First-principles data

Al4Te2SeS (P3m1) by PBE+D3(BJ) → electron effective mass 0.60 m_e
Na2CeTe2F (Cmmm) by PBE → volume 31.9 Å³/atom
Pt3Al (Pm-3m), on the lattice of Pt3In by PBEsol (remark: without LO-TO splitting) → highest zone-center phonon 164 cm-1
ordered Cd0.5Zn0.5Te (P3m1), +0.75% biaxial strain in the (0001) plane by PBE → lowest optical phonon at the zone centre (negative if imaginary) 32.86 cm⁻¹
PbSi4C5 (I-4) by GFN1-xTB (tight binding) (remark: without LO-TO splitting) → highest zone-center phonon 743 cm-1
Cd2SeTe (R3m), +2% biaxial strain in the (0001) plane by PBE → lattice constant a 4.624 Å, lattice constant c 21.86 Å, density 5.311 g/cm³, mean distance to the nearest neighbour 2.747 Å, shortest distance from Te to its first shell of neighbours 2.848 Å, longest distance from Te to its first shell of neighbours 2.864 Å
neodymium(III) oxide (P-3m1) by PBEsol → lattice constant a 3.753 Å, lattice constant c 5.917 Å, density 7.742 g/cm³, mean distance to the nearest neighbour 2.330 Å, shortest distance from O to its first shell of neighbours 2.262 Å, longest distance from O to its first shell of neighbours 2.604 Å [measured: a = 3.831, c = 5.998 Å (hexagonal, X-ray diffraction), density = 7.24 g/cm³ (293 K)]
Ga3P2As (I-4m2) by MACE-MPA-0 (machine-learned potential) → volume 21.8 Å³/atom
BeBi3PS4 (P-43m) by PBE → formation energy -0.18 eV/atom
YScN2 (P4/mmm), -4.5% uniaxial strain along [100], other dimensions held by PET-OMat-S (machine-learned potential) → lowest optical phonon at the zone centre (negative if imaginary) -160.3 cm⁻¹
ordered Sc0.5In0.5N (P4/mmm) by PBEsol → bulk modulus 194 GPa
Mg3Zn2S5 (Immm) by PBE → calculated smallest direct gap 1.373 eV
BaAl2PbO6 (R32), at 4.5 GPa by PET-OMat-S+D3(BJ) (machine-learned potential) → volume 11.1 Å³/atom
HfTaTi2Si4 (Pmmm) by optB88-vdW → density of states within about 0.2 eV of the Fermi level 0.559 states/eV per atom
Al2Ga2N3As (Cm) by PBE → density of states at the Fermi level 0.073 states/eV per atom
K2MnPI (Ima2), spins ferromagnetic by HSE06 → magnetic moment 1.00 μB/atom
ordered Hf0.5Ti0.5B (P2_1/m), -0.5% biaxial strain in the (001) plane by PBE → density of states within about 0.2 eV of the Fermi level 0.505 states/eV per atom, energy relative to the unstrained cell 1.015 meV/atom, mean in-plane stress, positive in tension -2.278 GPa
γ-titanium monohydride (P4_2/mmc) by revPBE → density of states within about 0.2 eV of the Fermi level 0.571 states/eV per atom, mean Fermi velocity 2.479 10⁵ m/s
Y2STe2 (P-6m2) by PBE → electron effective mass 0.84 m_e
ordered Mg0.5Zn0.5O (P3m1), +2% uniaxial strain along [0001] by PBE → calculated smallest direct gap 1.573 eV [measured: Mg0.5Zn0.5O (alloy, P63mc): band gap = 4.5 eV (film)]
alpha-beryllium chloride, +2.4% biaxial strain in the (001) plane by LDA → hole mass (harmonic mean over directions) 2.824 m_e, energy relative to the unstrained cell 1.630 meV/atom, mean in-plane stress, positive in tension 0.481 GPa
Sb2SeTe2, sheet, +2.4% biaxial strain in its plane by PBE → ionization potential 5.17 eV
La2YScO6 (P3m1) by PBE (remark: doubtful) → electron effective mass 1.67 m_e
Sc2TiFeO6 (Amm2) by PBE → volume 16.8 Å³/atom
La3FeAl2O9 (Cmmm) by PBEsol → lattice constant a 5.346 Å, lattice constant b 16.04 Å, lattice constant c 3.754 Å, density 6.916 g/cm³, mean distance to the nearest neighbour 2.034 Å
Fe2Pt3Co3 (P4mm) by PBEsol → magnetic moment 1.42 μB/atom
ReMoO6 (P4/mmm), +2% biaxial strain in the (001) plane by r²SCAN → volume 13.9 Å³/atom
cubic STO (Pm-3m) by PBE → electron effective mass 0.59 m_e [measured: electron mass = 1.5 mₑ (a cyclotron mass, at a low temperature, by quantum oscillations, on electron-doped single crystals)]
MnFeNi6 (P4/mmm) by PBE → density of states within about 0.2 eV of the Fermi level 0.713 states/eV per atom, spin polarisation near the Fermi level -40.68 %, largest spin moment on one atom 3.292 μB
potassium hexabromoselenate (Fm-3m), +2% uniaxial strain along [111] by r²SCAN → lattice constant a 10.53 Å, density 3.621 g/cm³, mean distance to the nearest neighbour 2.828 Å, shortest distance from Br to its first shell of neighbours 2.580 Å, longest distance from Br to its first shell of neighbours 2.580 Å, mean transverse strain -0.447 % [measured: unstrained K2SeBr6 (K2PtCl6 type, Fm-3m): a = 10.36 Å]
Ru2PtAg (P3m1), +3% biaxial strain in the (0001) plane, other dimensions held by r²SCAN → density of states within about 0.4 eV of the Fermi level 0.729 states/eV per atom, mean in-plane stress, positive in tension 14.58 GPa
w-boron nitride (P6_3mc), -3% biaxial strain in the (10-10) plane, other dimensions held by PBE → energy relative to the unstrained cell 36.99 meV/atom, mean in-plane stress, positive in tension -34.83 GPa